With DFT (r2SCAN), we obtain for Pb3STeSe in C2/m (remark: doubtful) an electron band mass of 0.16 m_e.
Calculations on ZnS in P3m1 (biaxial ε∥ = +1.6%, (0001) plane) with DFT (PBEsol) yield an E(ε) − E(0) of 4.747 meV per atom and an average in-plane stress (σxx + σyy)/2 (tensile > 0) of 2.425 GPa.
With DFT (r2SCAN), we obtain for MgZrIrIn in F4̄3m (+3% [110] uniaxial strain, lateral dimensions fixed) an E(ε) − E(0) of 11.32 meV per atom and an applied uniaxial stress (σ > 0 for tension) of 6.455 GPa.
With r2SCAN+D3(BJ), we obtain for orpiment (As₂S₃) a cell volume per atom of 23.6 Å3/atom. Experimentally, it has a volume of 23.14 Å³/atom (diffraction).